[r2SCAN meta-GGA] niobium gallium carbide MAX phase (space group P63/mmc), +2.4% biaxial strain in the (10-10) plane: min. optical phonon freq. at Γ (imag. as negative) = 75.79 cm-1
[r2SCAN meta-GGA] cubic perovskite barium zirconate (remark: without LO-TO splitting): top zone-centre optical mode = 495 cm-1 [experiment: highest zone-centre phonon = 516 cm⁻¹ (cubic perovskite, single crystal, infrared reflectivity with Kramers-Kronig analysis)]
[mBEEF] K2NaH2F (space group Cm), -1.2% biaxial strain in the (001) plane: calculated Eg (direct) = 4.252 eV
[DFT (PBEsol)] BaCO3 (space group Imm2): volume per atom = 15.7 Å³ per atom [experiment: BaCO3 (Pnma): volume = 15.19 Å³/atom (diffraction)]
[DFT (PBEsol)] Mn2CoAl (space group F-43m), +0.5% uniaxial strain along [001] (remark: doubtful): volume per atom = 11.3 Å³ per atom
[r2SCAN meta-GGA] RaAg2Cl6 (space group Immm) (remark: without LO-TO splitting): top zone-centre optical mode = 309 cm-1
[MACE-MPA-0+D3(BJ) (machine-learned potential)] CaMgPt2O6 (space group R3): volume per atom = 11.5 Å³ per atom
[SevenNet-0 (machine-learned potential)] CoPt7Ge2 (space group Cm): volume per atom = 16.2 Å³ per atom
[r2SCAN meta-GGA] FeGa2Te4 (space group P-42m) (remark: not the ground state): min. optical phonon freq. at Γ (imag. as negative) = 56.49 cm-1
[HSE06 hybrid DFT] NbZn6Sn (space group P4/mmm), on the lattice of NbPd6Sn: electronic DOS in a window of about ±0.2 eV centered on the Fermi energy = 0.302 states/eV per atom
[WC] CsInO2 (space group R-3m): E_f = -1.52 eV per atom
[r2SCAN meta-GGA] Ga2Al4InP7 (space group Cm): calculated band-gap energy = 1.63 eV
[PBEsol+D3] gallium nitride, +1.5% shear strain between [0001] and [1-100]: strain energy Es = 0.706 meV/atom, tangential stress = 1.338 GPa
[WC] Ca3Mn2O5 (space group Immm): electronic DOS in a window of about ±0.2 eV centered on the Fermi energy = 0.183 states/eV per atom, spin polarization around the Fermi energy = -30.96 %, largest on-site spin moment = 3.043 μ_B
[rVV10] Sn3SSe3Te2 (space group P3m1), on the lattice of Pt3SSe3Te2: electronic DOS in a window of about ±0.2 eV centered on the Fermi energy = 0.406 states/eV per atom
[r2SCAN+D4] RbNaBe2P2 (space group P4mm) (remark: doubtful): mh* (harmonic average over directions) = 0.449 m_e